First-principles data

According to HSE06, (NH4)2K10LiZn6RhF28 (P1, #1) has a calculated smallest direct band-gap energy E_g,dir of 4.64 eV and a calculated band gap with SOC of 4.55 eV.
At the r2SCAN+rVV10 level, Bi4Sn7Te13 (P-1) shows an average volume per atom of 33.8 Å^3/atom.
According to r2SCAN+rVV10, Cu2HgSiTe2Se2 (C2) has an average volume per atom of 24.8 Å^3/atom.
At the r2SCAN+U level, CuO (C2/c, #15) shows an average volume per atom of 10.0 Å^3/atom. In experiments on CuO (Cc), the volume is 10.19 Å³/atom (diffraction).
According to PBEsol, Ni2HgIn (Fm-3m) has a shear modulus μ of 36 GPa and a modulus of elasticity in tension of 99 GPa.
At the r2SCAN+U level, MnPtO4 (P2/m, #10) shows a calculated E_gap of 0.00 eV.
At the r²SCAN level, ScHf2NbN4 (Cmmm, #65) shows a formation enthalpy of -1.83 eV/atom.
According to r2SCAN+rVV10, Sn6As7P (C2) has an average volume per atom of 27.2 Å^3/atom.
According to r²SCAN, Ti4MoN4 (I4/m, #87) has a density ρ of 6.10 g/cm3, an E_compound − E_competing phases of 98 meV atom⁻¹, a cohesive energy per atom of 6.46 eV/atom and a density of states at the Fermi level of 0.29 per eV per atom.
At the Boltzmann equation in PET-OMat, on a structure that the potential relaxed and DFT didn't level, Mg2MnAu3Sb3 (Imm2, #44) (temperature: 300) (remark: without scattering by electrons or spins; metallic, and in good metals electrons carry most of the heat; the lattice part leaves out scattering by electrons, so may be too high) shows a κ_lat along the b axis at 300 K from the phonon Boltzmann equation with a machine-learned potential of 1.93 W/mK and a lattice thermal conductivity κ_L in the c direction at 300 K from the phonon BTE with a machine learning interatomic potential of 2.28 W/mK.
At the r²SCAN level, K4In3GaP4 (Pm) shows a calculated smallest direct band-gap energy E_g,dir of 0.96 eV.
According to HSE06, Zn2GeSiAs4 (P2221, #17) has a calculated smallest direct band-gap energy E_g,dir of 1.41 eV, a calculated band gap with SOC of 1.34 eV, a density ρ of 4.96 g/cm3 and an E_compound − E_competing phases of 1 meV atom⁻¹.